When CoFeO(PO4) (Imma) is calculated with r²SCAN, the average volume per atom is 11 Å^3/atom. As measured, CoFeO(PO4) (Pnma) has a volume of 10.90 Å³/atom (diffraction).
When BaAuBO3 (P21/m) is calculated with r²SCAN, the average volume per atom is 16 Å^3/atom.
When CrClF2 (I41/amd) is calculated with r²SCAN+U, the net magnetic moment μ is 0.0 Bohr magnetons per atom.
We ran r²SCAN on RbBi2F7 (C2) and found that its net magnetic moment μ is 0.0 Bohr magnetons per atom.
We ran r²SCAN on UZr2TaN4 (P3m1) (remark: the magnetic order is undecided) and found that its largest atomic magnetic moment is 1.79 μB, its magnetic polarization J is 0.00 T, its absolute spin polarisation at the Fermi level is 0.0 % and its energy by which FM order is favored over the best competing order is -1 meV per magnetic atom.
We ran a learned potential, on a structure that the potential relaxed and DFT didn't on Ca3Sm2Tc3O12 (P-1) and found that its V_MLIP (MLIP-relaxed geometry, not DFT-relaxed) is 12.30 Å^3/atom, its ΔE_f with both energy and relaxation from an ML potential instead of DFT is -2.653 eV per atom and its energy relative to competing phases from a machine-learning potential, on a geometry optimized with the potential but not with DFT is 36 meV per atom.
We ran r²SCAN on LiAlO2 (C2/m) and found that its average volume per atom is 8 Å^3/atom. As measured, LiAlO2 (P41212) has a volume of 10.43 Å³/atom (345 K, diffraction).
We ran r²SCAN+rVV10 on bismuth oxychloride (R-3m) and found that its formation energy per atom is -1.3 eV per atom. When BiOCl (P4/nmm) is measured, the formation enthalpy is -87.3 kcal/mol (298 K).
When lanthanum vanadite (I4/mcm) is calculated with r²SCAN+U, the net magnetic moment μ is 0.0 Bohr magnetons per atom.
We ran r²SCAN+rVV10 on Ni11Ge2Te4 (P4mm) (remark: the magnetic order is undecided) and found that its largest atomic magnetic moment is 0.17 μB, its magnetic polarization J is 0.02 T, its absolute spin polarisation at the Fermi level is 2 % and its energy by which FM order is favored over the best competing order is 1 meV per magnetic atom.
We ran PBEsol+DMFT at 600 K on TlFeO2 (Ima2) (double counting: following, kelvin: 600) and found that its magnetic-ion share of the DMFT DOS at the gap edge where that share is smaller (0 if gapless or if a wide band sets the gap) is 8 %.
We ran r²SCAN on copper(II) chloride (P21/c) and found that its calculated density is 3.73 g/cc, its ΔE vs. competing phases is 80 meV per atom and its atomization energy per atom is 2.84 eV per atom. Measurements on CuCl2 (C2/m) find a cohesive energy of 192.4 kcal/mol (298 K). Measurements on CuCl2 (phase not stated) find a density of 3.4 g/cm³ (monoclinic crystals).
We ran r²SCAN on BiCuCr2O6 (Imm2) and found that its formation energy per atom is -1.7 eV per atom.
We ran r²SCAN+U on KFeMoF6 (Cm) and found that its average volume per atom is 15 Å^3/atom.
When Gd2NF3 (Pmc21) is calculated with r²SCAN, the average volume per atom is 14 Å^3/atom.
We ran r²SCAN on BaSr2As2 (I-42d) and found that its calculated density is 4.48 g/cc, its ΔE vs. competing phases is 30 meV per atom and its atomization energy per atom is 3.60 eV per atom.